[HSEsol] PtPd4Cu4 (I4/mmm), (110) slab, 11.4 Å film: vacuum work function = 5.02 eV
[BEEF-vdW] SrAgCrTe3 (P2_1/m), (001) slab, 9.4 Å film: maximum site-projected spin moment = 3.392 μB
[PBEsol] NbCo3, (0001) surface slab, about 14 Å thick: vacuum work function = 4.91 eV
[HSEsol+SOC] BaIrIn2 (Cmcm), (110) slab, 12.3 Å film (remark: doubtful): density of states within about 0.2 eV of the Fermi energy = 0.579 states/eV per atom
[HSEsol] Ru6IrAg (P4/mmm), neutral antisite Ru on the Ag sublattice (Ru_Ag), 32-atom cell: density of states within about 0.4 eV of the Fermi energy = 0.840 states/eV per atom
[PET-MAD-S 1.6+D3(BJ) (machine-learned potential)] Cu3AgZn2Si2S8 (C2): mean atomic volume = 18.3 Å^3/atom
[PBEsol] IrO2 (P4_2/mnm), (101) slab, 7.7 Å film: surface energy = 1.95 J/m^2
[r2SCAN] ZrMn6AlSn5 (P-6m2), In-for-Sn substitution (In_Sn) (site 3 of 4), 1 in 15: density of states within about 0.4 eV of the Fermi energy = 0.521 states/eV per atom, spin polarisation in the vicinity of the Fermi level = -21.60 %, maximum site-projected spin moment = 2.674 μB
[HISS] HfZrSSe3 (Cm), 2D sheet, 2 layers (remark: doubtful): ionization potential (IP) = 6.63 eV
[MS1] Sc2MnTiO6 (R3): maximum site-projected spin moment = 4.460 μB
[LAK] Bi2Sb2Se3Te3, neutral Sb-on-Te antisite (3-fold site) in a sheet, 20-atom cell (remark: doubtful): CBM depth below vacuum = 4.91 eV
[LDA] L12 Pt3In (Pm-3m), Mo substituting for In, 1 in 8 (remark: doubtful: it includes the strain energy of another functional's geometry): substitution energy = -0.30 eV
[r2SCAN] HfTa3 (P4/mmm): isotropic aggregate VS = 1.804 km/s, ΘD (elastic) = 227.1 K
[r²SCAN+rVV10] ZrTi2Sn2S10, Bi-for-S substitution (Bi_S) (next to 3 Ti) in a sheet, 1 in 30 (remark: doubtful): vacuum work function = 5.52 eV
[HSE06] VNi2Zn (P4/mmm), (110) slab, 7.2 Å film: calculated band gap Eg = 0.00 eV
[MGGAC] IrPt (R-3m), (10-11) slab, 9.5 Å film: vacuum work function = 5.43 eV
[r²SCAN+rVV10] Cu2MnGaSe4 (I-42m), neutral antisite Ga on the Mn sublattice (Ga_Mn), 32-atom cell, from the pure elements (remark: doubtful: it includes the strain energy of another functional's geometry): E_f = 0.08 eV
[optPBE-vdW] CoIrPt4Al8 (C2/m): density of states within about 0.4 eV of the Fermi energy = 0.203 states/eV per atom
[OFR2] Y2IrNiAl (Imm2): density of states within about 0.4 eV of the Fermi energy = 0.739 states/eV per atom
[HSE06] LiCNS (Pnma): lattice parameter along the a axis = 12.56 angstrom, cell length b = 3.710 angstrom, unit-cell edge length c = 5.300 angstrom; vs experiment: a = 12.151, b = 3.736 Å (single crystal, single-crystal X-ray diffraction, on the paper's own axes)
[r2SCAN] SnGe7C2 (I-4m2): heat of formation = 0.55 eV per atom
[BLYP] alpha-Si3N4, Ag-for-Si substitution (Ag_Si) (site 1 of 2), 1 in 24: calculated maximum bandgap in the neighbourhood of the Fermi energy = 3.506 eV, calculated HOMO-LUMO gap = 0.297 eV; vs experiment: undoped Si3N4 (P31c): optical gap = 5.6 eV (powder, diffuse reflectance edge)
[PBEsol] Hf4ZrC2N3 (I4mm), neutral N vacancy (site 3 of 3), 50-atom cell, from the pure elements: E_f = 3.46 eV
[HSE12] Sc2HfB6 (P6/mmm), (10-10) slab, 18.8 Å film: calculated band gap Eg = 0.00 eV